Computed values

| formula | space group | case | experimental value | functional | remark | result |
|---|---|---|---|---|---|---|
| rocksalt CdTe | - | - | CdTe (F-43m): highest zone-centre phonon 141 cm⁻¹ (Raman scattering) | SCAN | without LO-TO splitting | highest zone-center phonon frequency 73 cm⁻¹ |
| TiBiFe2O6 | R3 | at 9 GPa | - | DFT-PBE | - | calculated band gap 0.00 eV |
| MnFeCo3Ni3 | No. 166 | +0.8% (0001) biaxial strain | - | SevenNet-0 (machine-learned potential) | - | energy relative to the unstrained cell 1.226 meV/atom; mean in-plane stress, positive in tension 2.167 GPa |
| GaAlCO | P3m1 | +2.4% uniaxial strain along [0001] | - | MACE-MPA-0 (machine-learned potential) | doubtful: it relaxed to a cell whose proportions differ from the given one's by over 8% | energy relative to the unstrained cell 1.020 meV/atom; uniaxial stress, positive in tension 0.893 GPa |
| NbSnSe4 | - | atomically thin sheet, with the lattice vectors of NbSnS4 | - | DFT-PBE | - | work function 5.15 eV |
| In2SeS | No. 160 | - | - | PBE+D3(BJ) | - | volume 27.7 Å³ per atom |
| GaAs | No. 194 | - | - | DFT-PBEsol | - | density of states within about 0.2 eV of the Fermi level 0.421 states/eV per atom; mean Fermi velocity 8.563 10⁵ m/s; energy relative to the zinc blende structure 297.9 meV/atom |
| Pb3CdSe2Te2 | No. 160 | under +1.5% shear between [11-20] and [1-100] | - | DFT-PBE | - | hole mass (harmonic mean over directions) 0.330 m_e; energy relative to the unstrained cell 0.336 meV/atom; shear stress 0.240 GPa |
| TiIn | No. 221 | - | - | DFT-PBEsol | doubtful | density of states within about 0.2 eV of the Fermi level 1.401 states/eV per atom; largest spin moment on one atom 0.327 μB |
| α-MgSO4 | - | - | density 2.96 g/cm³ (orthorhombic), a = 5.169, b = 7.868, c = 6.467 Å (4 K, diffraction, on the paper's own axes) | DFT-PBEsol | - | density 3.016 g/cm³; mean distance to the nearest neighbour 1.567 Å; lattice constant a 5.172 Å; lattice constant b 7.910 Å; lattice constant c 6.480 Å; mean distance from the S site to its 4 nearest neighbours 1.483 Å |
| NbW3CrN5 | P3m1 | -1.5% biaxial strain in the (0001) plane | - | DFT-PBE | - | net magnetic moment 0.06 μB per atom |
| MoSe2 | - | atomically thin sheet, uniaxial strain of +0.5% parallel to the shortest primitive vector | - | DFT-PBEsol | without LO-TO splitting | highest zone-center phonon frequency 355 cm⁻¹ |
| Ca3Zn4As4 | No. 71 | - | - | PET-OMAD-S (machine-learned potential) | - | formation energy -0.62 eV per atom |
| alpha-Si3N4 | - | - | optical gap 5.6 eV (powder, diffuse reflectance edge) | HSEsol | - | calculated smallest direct gap 6.065 eV |
| EuCoAl4 | No. 51 | - | - | PBE+U | - | net magnetic moment 0.00 μB per atom |
| Mn3O4 | No. 43 | -2.4% strain along the [001] axis, no transverse cell relaxation | - | DFT-PBEsol | - | mean distance to the nearest neighbour 1.899 Å; shortest distance from Mn to its first shell of neighbours 1.881 Å; longest distance from Mn to its first shell of neighbours 1.974 Å |
| Cu2O | Pn-3m | +4.5% biaxial strain in the (001) plane, other dimensions held | - | PET-OMAD-S+D3(BJ) (machine-learned potential) | - | energy relative to the unstrained cell 37.56 meV/atom; mean in-plane stress, positive in tension 9.862 GPa |
| CsNiCl3 | No. 166 | - | - | WC | - | net magnetic moment 0.40 μB per atom |
| bcc Fe | - | - | saturation moment per atom 2.219 μB (bcc, extrapolated to 0 K) | LAK | - | net magnetic moment 2.75 μB per atom |
| AuCuV2Se4 | No. 187 | - | - | DFT-PBE | - | lattice constant a 3.361 Å; lattice constant c 15.85 Å; density 7.262 g/cm³; mean distance to the nearest neighbour 2.421 Å; shortest distance from V to its first shell of neighbours 2.479 Å; longest distance from V to its first shell of neighbours 2.492 Å |
| InBSb2 | No. 160 | - | - | DFT-r2SCAN | - | density of states within about 0.2 eV of the Fermi level 0.143 states/eV per atom |
| Ga5P2As3 | No. 160 | with the lattice vectors of In5P2As3 | - | DFT-PBEsol | - | mean distance to the nearest neighbour 2.569 Å; mean distance from the Ga site to its 4 nearest neighbours 2.599 Å |
| CuAu-ordered GaAlN2 | - | - | - | GW (G0W0@PBE) | - | calculated band gap 4.08 eV |
| KLaTi2O6 | No. 38 | uniaxial [100] strain of +3% | - | DFT-PBEsol | - | calculated smallest direct gap 2.037 eV |
| 4H-Si | - | - | Si (cubic, Fd-3m): bulk modulus 100 GPa | DFT (LDA) | - | bulk modulus 97 GPa |
| O3-LiTiS2 | - | - | LiTiS2 (P-3m1): volume 16.03 Å³/atom (diffraction) | DFT-PBE | - | volume 16.0 Å³ per atom |
| MnCoAgSn | No. 216 | +1.6% strain along the [111] axis, no transverse cell relaxation | - | DFT (LDA) | - | density of states within about 0.2 eV of the Fermi level 0.821 states/eV per atom; mean Fermi velocity 3.478 10⁵ m/s; spin polarisation near the Fermi level -30.15 %; largest spin moment on one atom 3.298 μB; energy relative to the unstrained cell 2.158 meV/atom; uniaxial stress, positive in tension 2.934 GPa |
| Li2FeNi3O8 | No. 166 | +1.5% (0001) biaxial strain | - | SevenNet-l3i5 (machine-learned potential) | - | volume 10.1 Å³ per atom |
| CdSbS2Br | C2/m | +3% uniaxial strain along [100], other dimensions held | - | DFT (LDA) | - | calculated smallest direct gap 1.321 eV |
| ZrN | No. 194 | - | - | DFT-PBEsol | without LO-TO splitting | highest zone-center phonon frequency 640 cm⁻¹ |
| Li8HfO6 | No. 148 | - | - | HSE06@PBE | - | calculated smallest direct gap 7.201 eV |
| L10 TaIr | - | - | - | PW91 | - | density of states within about 0.2 eV of the Fermi level 0.745 states/eV per atom; mean Fermi velocity 6.281 10⁵ m/s |